[r²SCAN+D4] Ca4NPSe in Cmcm: mean electronic relative permittivity = 6.370, long-wavelength refractive index (mean over directions) = 2.524
[GGA-PBEsol] Au2TiF6 in P-31m (remark: doubtful): mean electronic relative permittivity = 5.589, long-wavelength refractive index (mean over directions) = 2.364
[GGA-PBEsol] HgMg2SSe2 in P3m1 (remark: doubtful): mean electronic relative permittivity = 6.891, long-wavelength refractive index (mean over directions) = 2.625
[GGA-PBEsol] AlIrTaLi in F-43m, under biaxial strain of +3% in the (001) plane (remark: doubtful): mean electronic relative permittivity = 21.54, long-wavelength refractive index (mean over directions) = 4.641
[GGA-PBEsol] GaSrCsCl6 in P312: mean electronic relative permittivity = 2.587, long-wavelength refractive index (mean over directions) = 1.609, birefringence (extraordinary less ordinary index) = -0.070
[HLE16] LiTiRhPb in F-43m (remark: doubtful): mean electronic relative permittivity = 29.22, long-wavelength refractive index (mean over directions) = 5.406
[AM05] CaAgSbO4 in I-4, on the lattice of CaAgAsO4 (remark: doubtful): mean electronic relative permittivity = 3.665, long-wavelength refractive index (mean over directions) = 1.914
[GGA-PBEsol] Zn5CdSSe5 in Cm (remark: doubtful): mean electronic relative permittivity = 7.147, long-wavelength refractive index (mean over directions) = 2.673
[r²SCAN] AuKRbAs in Ama2, external pressure of 6 GPa (remark: doubtful): mean electronic relative permittivity = 7.534, long-wavelength refractive index (mean over directions) = 2.745
[HLE16] KCs3H4O4 in P1: mean electronic relative permittivity = 2.275, long-wavelength refractive index (mean over directions) = 1.508
[AK13] magnesium nitride (Mg3N2) in P63/mmc: mean electronic relative permittivity = 4.692, long-wavelength refractive index (mean over directions) = 2.166 [observed: Mg3N2 (Ia-3): refractive index 2.3 (film, at 886 nm, spectroscopic ellipsometry)]
[GGA-PBEsol] SrLa2F8 in C2/m: mean electronic relative permittivity = 2.643, long-wavelength refractive index (mean over directions) = 1.626
[GGA-PBEsol] HfGe2N4 in I-42d: mean electronic relative permittivity = 7.320, long-wavelength refractive index (mean over directions) = 2.706
[GGA-PBEsol] ScRbTe2 in R-3m, uniaxial [1-100] strain of -1% (remark: doubtful): mean electronic relative permittivity = 8.448, long-wavelength refractive index (mean over directions) = 2.907
[GGA-PBEsol] SrGeAs2O8 in C2/m: mean electronic relative permittivity = 3.398, long-wavelength refractive index (mean over directions) = 1.843
[GGA-PBEsol] TlTeS in P1, +2.25% equibiaxial strain in (001), other strain components zero (remark: doubtful): mean electronic relative permittivity = 16.16, long-wavelength refractive index (mean over directions) = 4.021
[r²SCAN] CdZn2C3N6 in C2/m: mean electronic relative permittivity = 4.382, long-wavelength refractive index (mean over directions) = 2.093
[r²SCAN+D4] silicon dioxide (SiO2) in C2, uniaxial [100] strain of +0.75%: mean electronic relative permittivity = 1.975, long-wavelength refractive index (mean over directions) = 1.405 [observed: unstrained SiO2 (amorphous): electronic permittivity 2.15 (high-frequency dielectric constant); unstrained SiO2 (quartz, P3121): refractive index 1.544 (optical frequencies)]
[GGA-PBEsol] ZnCd3S3Se in Pm (remark: doubtful): mean electronic relative permittivity = 6.598, long-wavelength refractive index (mean over directions) = 2.569
[BLYP] Ca2S5O in C2 (remark: doubtful): mean electronic relative permittivity = 5.352, long-wavelength refractive index (mean over directions) = 2.313
[AM05] WCaSrBaO6 in Cm: mean electronic relative permittivity = 4.414, long-wavelength refractive index (mean over directions) = 2.101
[DFT-LDA] Al2HfO5 in Cmcm: mean electronic relative permittivity = 3.610, long-wavelength refractive index (mean over directions) = 1.900
[GGA-PBEsol] LuYKF7 in Amm2: mean electronic relative permittivity = 2.196, long-wavelength refractive index (mean over directions) = 1.482
[GGA-PBEsol] GaSc2Y2N5 in Immm (remark: doubtful): mean electronic relative permittivity = 11.15, long-wavelength refractive index (mean over directions) = 3.339
[PBEsol+D3(BJ)] AuKSe2 in P4/mbm (remark: doubtful): mean electronic relative permittivity = 8.055, long-wavelength refractive index (mean over directions) = 2.838
[r²SCAN] Zn3MgSe2STe in Pm: mean electronic relative permittivity = 5.958, long-wavelength refractive index (mean over directions) = 2.441
[r²SCAN] Au4RbK5BrCl in Imm2 (remark: doubtful): mean electronic relative permittivity = 4.689, long-wavelength refractive index (mean over directions) = 2.166
[GGA-PBEsol] cubic KTO, shear strain of +5.4% between the [001] and [110] directions: mean electronic relative permittivity = 5.481, long-wavelength refractive index (mean over directions) = 2.341 [observed: unstrained KTaO3 (Pm-3m): electronic permittivity 4.592; unstrained KTaO3 (cubic perovskite, Pm-3m): refractive index 2.24 (at 633 nm, 298 K)]
[GGA-PBEsol] ZnMg3Se4 in R-3m (remark: doubtful): mean electronic relative permittivity = 7.821, mean lattice thermal conductivity at 300 K = 1.395 W/(m K), lattice thermal conductivity across the c axis at 300 K = 1.383 W/(m K), lattice thermal conductivity along the c axis at 300 K = 1.418 W/(m K), mean lattice thermal conductivity at 300 K with a single isotope of each element = 1.406 W/(m K), long-wavelength refractive index (mean over directions) = 2.797
[GGA-PBEsol] AlLaSeS in Pm: mean electronic relative permittivity = 13.65, long-wavelength refractive index (mean over directions) = 3.694
[r²SCAN+D3(BJ)-ATM] W2GaAlSc2O12 in P-3: mean electronic relative permittivity = 5.035, long-wavelength refractive index (mean over directions) = 2.244, birefringence (extraordinary less ordinary index) = -0.210
[HLE16] AgZn2AlO4 in I-42m: mean electronic relative permittivity = 3.146, long-wavelength refractive index (mean over directions) = 1.774, birefringence (extraordinary less ordinary index) = -0.026